Simulation summary

[DFT-PBE] (110) Al2NiRu surface (P4/mmm, No. 123), 12.6-Å-thick slab (remark: doubtful: it includes the strain energy of another functional's geometry): surface energy = 1.92 J/m2
[DFT-r2SCAN] Al4C5HfZr (R3m, No. 160): average DOS within approximately ±0.4 eV of the Fermi level = 0.144 states/eV per atom
[DFT-PBEsol] AlCuRh2 (Pmm2, No. 25): cell volume per atom = 13.1 Å³ per atom
[vdW-DF2] SSe5Sn3, Bi substitutional on Se (site 4 of 5) in a sheet, substitution level 1/15 (remark: doubtful: it includes the strain energy of another functional's geometry): substitutional energy = 1.45 eV
[DFT-PBE] (11-20) 2H-silicon carbide surface, 10.8 Å thick hydrogen-passivated film: IP = 5.04 eV
[DFT-PBEsol] gallium(III) phosphide, (110)-oriented film, ~10 Å thick, outermost P replaced by As: mean NN distance = 2.348 Å, thickness d from the bottommost to the topmost atom = 8.386 Å, nearest-neighbour separation between a substitutional atom and the host film = 2.392 Å
[PET-MAD-S 1.6 (machine-learned potential)] ordered Si0.5Sn0.5 (P3m1, No. 156): formation enthalpy = 0.13 eV atom⁻¹
[r2SCAN+rVV10] NbZrS2Te2 (P2/m): computed E_gap = 0.00 eV
[DFT-PBEsol] Ba2ZrSnO6 (Fm-3m): polycrystalline shear modulus in the Voigt-Reuss-Hill approximation = 95.43 GPa, isotropic Young's modulus in the Voigt–Reuss–Hill (VRH) scheme = 238.6 GPa, energy relative to the composition-weighted average of BaZrO3 and BaSnO3 in their Pm-3m forms = -29.12 meV/atom, Hill-averaged Poisson ratio = 0.250, speed of sound (longitudinal, polycrystalline) = 6.527 km/s, isotropic aggregate V_S = 3.767 km/s
[DFT-HSE06] (001) AsCd surface (Pbca, No. 61), 8.0-Å-thick slab: conduction band minimum below the vacuum level = 3.57 eV
[PET-OMat-S (machine-learned potential)] LiZn (Pm-3m): cell volume per atom = 14.7 Å³ per atom; vs lab value: LiZn (Fd-3m): volume = 15.14 Å³/atom (diffraction)
[DFT-PBE] Co2NiSi6 (C2/m): average DOS within approximately ±0.4 eV of the Fermi level = 0.248 states/eV per atom
[DFT (LDA)] (11-20) zinc silicon nitride surface (R3m, No. 160), 9.2-Å-thick slab (remark: doubtful: it includes the strain energy of another functional's geometry): surface energy = 1.61 J/m2
[DFT-r2SCAN] (110) CHf5N4 surface (I4/m, No. 87), 10.2-Å-thick slab: electron work function = 2.60 eV
[rVV10] NiO8ICl (R3), sheet, 2 layers (remark: doubtful): conduction band minimum below the vacuum level = 7.47 eV
[optB86b-vdW] BiGeSbTe4 (C2/m, No. 12) (remark: doubtful: it includes the strain energy of another functional's geometry): formation enthalpy = -0.15 eV atom⁻¹
[DFT-PBE] fluorite-type cobalt disilicide, Ni substitutional on Co, substitution level 1/8: a-axis length = 5.364 Å, average distance from the dopant site to its 8 nearest neighbors = 2.348 Å, relative change in volume per atom = 0.337 %
[MACE-MPA-0+D3(BJ) (machine-learned potential)] MgCdCl4 (C2/m), sheet, 1 layer: cleavage energy E_cl = 0.20 J/m2
[WC] MnP-type IrSi (Pnma), (001) surface, 12.5 Å film: electron work function = 4.83 eV; vs lab value: IrSi (Pnma): work function = 5.08 eV (photoemission in UHV)
[DFT-PBEsol] CaCu2O2 (I41/amd, No. 141), N substitutional on O, 12.5% N substitution: total magnetization of the cell = 1 Bohr magnetons, maximum site-projected spin moment = 0.213 Bohr magnetons
[DFT-PBEsol] wurtzite AlN (P63mc), neutral Al interstitial, 36-atom cell: maximum host-atom displacement = 1.845 Å
[SCAN] CoNiSi4 (R-3m, No. 166): average DOS within approximately ±0.4 eV of the Fermi level = 0.188 states/eV per atom
[SevenNet-l3i5 (machine-learned potential)] MoTa (R-3m, No. 166), neutral antisite Mo on the Ta sublattice (next to 2 Mo and 6 Ta), supercell size: 32 atoms, chemical potential limit: Ta-rich: ΔE_f = 0.09 eV
[HSE06@PBE] InGa2AlO6 (R3), neutral In vacancy, 40-atom cell: computed width of the largest electronic gap close to E_F = 2.280 eV, computed E_LUMO − E_HOMO = 0.149 eV, total magnetization of the cell = 3 Bohr magnetons, maximum site-projected spin moment = 0.319 Bohr magnetons
[HSE06@PBE] (100) Al2As2GaP surface (I-4m2, No. 119), 4.0-Å-thick slab: conduction band minimum below the vacuum level = 3.40 eV
[PBE+D3(BJ)] SSeW (R3m, No. 160), two-dimensional structure, 3L: cleavage energy E_cl = 0.65 J/m2
[DFT-r2SCAN] SnGeO4 (I-4m2), Bi substituting for Sn, 1 in 5: a-axis length = 3.897 Å, unit-cell parameter c = 9.814 Å, average distance from the dopant site to its 6 nearest neighbors = 2.166 Å, relative change in volume per atom = 3.067 %
[DFT-PBEsol] Sb4SeTe5, neutral Sb vacancy (next to 1 Se and 5 Te) in a sheet, 20-atom cell: thickness d from the bottommost to the topmost atom = 7.395 Å, average outward relaxation of the first-neighbor shell around the defect = -0.051 Å, maximum host-atom displacement = 1.377 Å
[PBE+D3(BJ)] SSeSn (P3m1, No. 156): a-axis length = 3.753 Å, unit-cell parameter c = 11.85 Å, ρ = 5.282 g/cm^3, mean NN distance = 2.642 Å, mean interlayer d-spacing = 5.922 Å
[DFT-PBEsol] (11-20) CoO2Pd delafossite surface, 7.0-Å-thick slab: electron work function = 4.67 eV; vs lab value: CoO2Pd (R-3m): work function = 7.8 eV (single crystal, (0001) face, scanning tunnelling microscopy)
[DFT-PBE] (001) monoclinic strontium chromate surface, 10.3-Å-thick slab (remark: doubtful): conduction band minimum below the vacuum level = 4.99 eV
[DFT-PBE] MoSiC2 (R3m): formation enthalpy = 0.27 eV atom⁻¹